Calculated properties

## chalcopyrite copper indium telluride
DFT-PBEsol results
remark: doubtful: the gap is so narrow that the bands may be crossed or inverted
theoretical minimum direct band gap: 0.040 eV
experimental value: band gap 1.06 eV

## rock-salt lead(II) telluride (space group Fm-3m)
DFT-PBE results
theoretical minimum direct band gap: 0.831 eV
experimental value: smallest direct gap 0.32 eV (rocksalt, 300 K, direct)

## ScGaN2 (space group P2/m)
DFT (LDA) results
theoretical minimum direct band gap: 1.017 eV

## CdPbO2, ultrathin sheet, +1% in-plane biaxial strain
rev-vdW-DF2 results
theoretical minimum direct band gap: 2.591 eV

## KNbSe2 (space group P6_3/mmc), (0001) in-plane biaxial strain of -2%
DFT-r2SCAN results
theoretical minimum direct band gap: 1.372 eV

## ScInN2 (space group P3m1), -3% biaxial strain in the (0001) plane
HSEsol results
theoretical minimum direct band gap: 2.470 eV

## SiGe2N4 (space group P2_1/m), (001) in-plane biaxial strain of +1%
HSE06@PBE results
theoretical minimum direct band gap: 4.408 eV

## Y2S2Te (space group I41md)
HSE06@PBE results
theoretical minimum direct band gap: 2.809 eV

## Cs2ZnS2 (space group Ibam), +4.5% equibiaxial strain in (001), other strain components zero
HSE06@PBE results
theoretical minimum direct band gap: 3.810 eV

## HgZn2SeTe2 (space group P3m1)
r2SCANh results
theoretical minimum direct band gap: 0.995 eV

## Sc4AlN5 (space group C2/m)
DFT-PBE results
theoretical minimum direct band gap: 1.318 eV

## zinc-blende cadmium(II) sulfide (space group F-43m)
DFT-HSE06 results
theoretical minimum direct band gap: 2.142 eV
experimental value: band gap 2.53 eV (zincblende)